Calculated properties

HfNbSe₂Te₂ (space group C2/m), biaxially strained by +1% in the (100) plane by rev-vdW-DF2 => density of states within about 0.2 eV of the Fermi energy 0.509 states/eV per atom, elastic strain energy 1.655 meV/atom, avg. in-plane stress (+ = tension) 1.074 GPa
Ti₃Co₂Ga₃ (space group P6̄2m) by TPSS => density of states within about 0.2 eV of the Fermi energy 0.530 states/eV per atom
Y2Ni3MnGe4 (space group P-4m2), -2.4% biaxial strain in the (001) plane by r2SCAN => density of states within about 0.2 eV of the Fermi energy 0.435 states/eV per atom, highest spin moment of any atom 3.669 μ_B, avg. in-plane stress (+ = tension) -3.603 GPa
ZrSi₂ (space group P6₄22) by HSE12s => density of states within about 0.2 eV of the Fermi energy 0.328 states/eV per atom
TiHf2TaSi4 (space group Pmmm), +1.5% uniaxial strain along [100] by PBEsol => density of states within about 0.2 eV of the Fermi energy 0.524 states/eV per atom, elastic strain energy 1.732 meV/atom, uniaxial stress σ (positive in tension) 2.339 GPa
BaSbAs₂ (space group C2/m) by WC => density of states within about 0.2 eV of the Fermi energy 0.107 states/eV per atom
NaCl-type InTe, +1.2% uniaxial deformation along [111] by r2SCAN => density of states within about 0.2 eV of the Fermi energy 0.483 states/eV per atom, average band velocity magnitude at EF 9.416 10⁵ m/s, elastic strain energy 0.588 meV/atom, uniaxial stress σ (positive in tension) 0.513 GPa
Gd₃Ag₃Si₂Ge (space group P6̄2m) by PBEsol => density of states within about 0.2 eV of the Fermi energy 0.184 states/eV per atom, degree of spin polarisation around EF -5.70 %, Hill shear modulus 53.91 GPa, Hill Young's modulus EH 135.8 GPa, C11 149.8 GPa, C12 52.47 GPa
ZrTaW₂C₄ (space group C2/m), at p = 4.5 GPa by optB88-vdW => density of states within about 0.2 eV of the Fermi energy 0.243 states/eV per atom
Hf3Zr3PtPd (space group R3) by optPBE-vdW => density of states within about 0.2 eV of the Fermi energy 1.195 states/eV per atom
HfZr₂S₂Te₄ (space group Cm), biaxially strained by -2.4% in the (001) plane by SG4 => density of states within about 0.2 eV of the Fermi energy 0.275 states/eV per atom
VFe₂Ni₃ (space group P4/mmm), +2.4% biaxial strain in (001), no Poisson relaxation by PBEsol => density of states within about 0.2 eV of the Fermi energy 0.814 states/eV per atom, degree of spin polarisation around EF -17.57 %, highest spin moment of any atom 2.596 μ_B, avg. in-plane stress (+ = tension) 9.599 GPa
Ta₂W₅ (space group R3̄m) by HSE06 => density of states within about 0.2 eV of the Fermi energy 0.318 states/eV per atom, Hill shear modulus 126.8 GPa, Hill Young's modulus EH 331.9 GPa, C11 465.4 GPa, C12 199.5 GPa, C13 218.4 GPa
ScP (space group P-6m2), +3% uniaxial strain along [11-20], other dimensions held by HSE06 => density of states within about 0.2 eV of the Fermi energy 0.066 states/eV per atom
Ca₂Ni₃P (space group R3̄m) by HSE06 => density of states within about 0.2 eV of the Fermi energy 0.389 states/eV per atom
BaCaSnBiO₆ (space group F4̄3m), in the BaSrSnBiO₆ lattice by rSCAN => density of states within about 0.2 eV of the Fermi energy 0.109 states/eV per atom
Pt₄AuNi₅ (space group P4/mmm) by OFR2 => density of states within about 0.2 eV of the Fermi energy 1.255 states/eV per atom, degree of spin polarisation around EF -53.07 %, highest spin moment of any atom 0.758 μ_B
PuOs₂Sn₂ (space group I4/mmm) by optB86b-vdW => density of states within about 0.2 eV of the Fermi energy 1.984 states/eV per atom, degree of spin polarisation around EF 63.73 %, highest spin moment of any atom 5.235 μ_B
Mg₃Au₄Al (space group I4/mmm) by WC => density of states within about 0.2 eV of the Fermi energy 0.252 states/eV per atom
NiPt (space group Amm2), +1% uniaxial deformation along [001] by PBEsol => density of states within about 0.2 eV of the Fermi energy 1.681 states/eV per atom, degree of spin polarisation around EF -64.82 %, highest spin moment of any atom 0.790 μ_B, elastic strain energy 0.928 meV/atom, uniaxial stress σ (positive in tension) 2.147 GPa; vs experimental value: unstrained Ni0.5Pt0.5 (alloy, Fm-3m): ordered moment = 0.28 μB (for Ni, magnetic diffuse neutron scattering)
PtZrSe3Te (space group Pm) by r²SCAN+rVV10 => density of states within about 0.2 eV of the Fermi energy 0.123 states/eV per atom
B2 InY (space group Pm3̄m) by optB88-vdW => density of states within about 0.2 eV of the Fermi energy 0.540 states/eV per atom, average band velocity magnitude at EF 4.234 10⁵ m/s, Hill shear modulus 19.84 GPa, Hill Young's modulus EH 53.60 GPa, C11 67.71 GPa, C12 55.92 GPa
CoNiSi2 (space group P21), +5.4% shear strain between [010] and [001] by PBEsol => density of states within about 0.2 eV of the Fermi energy 0.407 states/eV per atom, elastic strain energy 9.897 meV/atom, shear stress component 5.344 GPa
TaSn₂S₂Se₄ (space group P3m1) by LDA => density of states within about 0.2 eV of the Fermi energy 0.292 states/eV per atom
Fe₅Ir (space group Cmmm), at p = 7.5 GPa by PBEsol => density of states within about 0.2 eV of the Fermi energy 0.974 states/eV per atom, degree of spin polarisation around EF 19.62 %, highest spin moment of any atom 2.400 μ_B
Pd2Au3CuIn3 (space group P-62m), at 5 GPa by HSE06 => density of states within about 0.2 eV of the Fermi energy 0.239 states/eV per atom
Ti₃Cr₂C₂N₃ (space group I4mm), at p = 12 GPa by LDA => density of states within about 0.2 eV of the Fermi energy 0.515 states/eV per atom, degree of spin polarisation around EF 9.11 %, highest spin moment of any atom 2.010 μ_B
L12-ordered Fe₃Pt, FM configuration by BEEF-vdW => density of states within about 0.2 eV of the Fermi energy 1.095 states/eV per atom, average band velocity magnitude at EF 3.094 10⁵ m/s, degree of spin polarisation around EF -70.27 %, highest spin moment of any atom 2.762 μ_B; vs experimental value: Fe3Pt (Pm-3m): ordered moment = 2.7 μB (for Fe)
Cr₄N (space group Pm3̄m) by r2SCAN => density of states within about 0.2 eV of the Fermi energy 1.259 states/eV per atom, Hill shear modulus 95.55 GPa, Hill Young's modulus EH 259.0 GPa, C11 558.6 GPa, C12 168.2 GPa, C44 56.61 GPa
Ti₅Al₂C₃ MAX phase, biaxially strained by +1% in the (112̄0) plane by optB88-vdW => density of states within about 0.2 eV of the Fermi energy 0.347 states/eV per atom
La2SnO (space group P4/nmm) by PBEsol => density of states within about 0.2 eV of the Fermi energy 0.271 states/eV per atom
V₃Ag (space group Pm3̄m), at p = 5 GPa by LDA (VWN) => density of states within about 0.2 eV of the Fermi energy 1.643 states/eV per atom, average band velocity magnitude at EF 2.456 10⁵ m/s